compound & space group & system & theory & remark & result & expt. \\
\hline
LaMn2Si2 & I4/mmm & (101) surface, 7.4 Å film & DFT (PBEsol) & - & mean distance to the closest neighbouring atom 2.437 Å; vertical distance between the film's topmost and bottommost nuclei 6.080 Å; shortest interatomic contact 2.270 Å & - \\
monoclinic Al$_{2}$As$_{3}$GaInSb & Cm, #8 & - & DFT (PBEsol) & - & avg. distance from Ga to its 4 NNs 2.506 Å; avg. distance from Al to its 4 NNs 2.536 Å & - \\
rhombohedral CGeSi$_{2}$ & R3m, #160 & neutral carbon antisite on the silicon site (3-fold site), 28-atom cell & DFT (PBEsol) & - & density of states within about 0.4 eV of the Fermi energy 0.257 states/eV per atom & - \\
cubic diamond (C) & - & - & WC & - & Voigt–Reuss–Hill shear modulus 511.5 GPa; Hill Young's modulus E$_{H}$ 1103 GPa; single-crystal elastic constant C11 1037 GPa; single-crystal elastic constant C12 136.1 GPa; single-crystal elastic constant C44 556.7 GPa; ν (Hill average) 0.079 & shear modulus = 535.7 GPa (295 K, Voigt-Reuss-Hill average of measured elastic constants), Young's modulus = 1100 GPa (diamond, bulk), C11 = 1076 GPa (diamond, single crystal, 298 K, adiabatic), C12 = 125 GPa (diamond, 300 K), C44 = 574 GPa (diamond, single crystal, 300 K, inelastic X-ray scattering), Poisson's ratio = 0.07 (diamond, indenter) \\
2H-S$_{2}$V & - & atomically thin sheet, 1 layer & PBE+D3(BJ) & - & highest spin moment of any atom 0.858 μB & - \\
TiPtSi2 & Pmc21 & (010) surface, 4.7 Å film & DFT (LDA) & doubtful: it includes the strain energy of another functional's geometry & surface formation energy 1.61 J m⁻² & - \\
bcc Fe & Im-3m & (001) surface, 9.9 Å film & DFT (PBE) & - & spin polarization around the Fermi energy -24.43 %; highest spin moment of any atom 2.972 μB & - \\
Ge2SiN4 & I-42d & Bi substituting for Ge, 1 in 8 & MS2 & - & total spin moment m$_{s}$ of the cell 1 μB; highest spin moment of any atom 0.165 μB & - \\
α-cristobalite-like CO$_{2}$ & P4$_{1}$2$_{1}$2, #92 & (100) facet, 8.2 Å film & LAK & - & electron affinity 4.14 eV & - \\
orthorhombic S$_{3}$SnSr & Pnma, #62 & (010) facet, 5.8 Å film & DFT (PBEsol) & - & VBM depth below vacuum 6.13 eV & - \\
monoclinic As$_{8}$MoNbTaW & Cm, #8 & - & PET-OMAD-S (machine-learned potential) & - & Voigt–Reuss–Hill shear modulus 80.04 GPa; Hill Young's modulus E$_{H}$ 201.4 GPa; maximum phonon frequency at Γ (simulation cell) 279.8 cm-1; enthalpy of mixing ΔH$_{mix}$ from the Cm end members TaNbW$_{2}$As$_{8}$ and TaNbMo$_{2}$As$_{8}$ -0.520 meV per atom; ν (Hill average) 0.258; longitudinal wave speed c$_{L}$ in a polycrystal 5.142 km s⁻¹ & - \\
rhombohedral AlGaO$_{3}$ & R32, #155 & neutral oxygen vacancy defect (site 2 of 2), 40-atom cell, from the pure elements & DFT (PBE) & - & formation enthalpy 4.71 eV & - \\
willemite-II N$_{4}$Si$_{3}$ & I$\bar{4}$3d, #220 & substitutional gallium impurity at the silicon site, 1 in 12 & PBE0 & doubtful & total spin moment m$_{s}$ of the cell 0.242 μB; highest spin moment of any atom 0.019 μB & - \\
rhombohedral NiO & R$\bar{3}$m, #166 & neutral oxygen self-interstitial, 28-atom cell & PBEsol+U & - & calculated largest eigenvalue gap in the neighborhood of the Fermi level 2.895 eV; calculated energy of the lowest unoccupied state relative to the highest occupied state 2.895 eV & undoped NiO (R-3m): band gap = 3.5 eV (4 K, optical reflectivity) \\
AlPb2NbO6 & Pmm2 & - & DFT (PBE) & - & lattice parameter a 3.956 Å; cell parameter along the b axis 7.879 Å; c 4.067 Å; crystal density 8.256 g/cc; mean distance to the closest neighbouring atom 2.039 Å; avg. distance from Al to its 5 NNs 1.959 Å & - \\
ScNbGa2Sb2 & Amm2 & (010) surface, 7.9 Å film & DFT (PBE) & doubtful & density of states within about 0.2 eV of the Fermi energy 0.705 states/eV per atom & - \\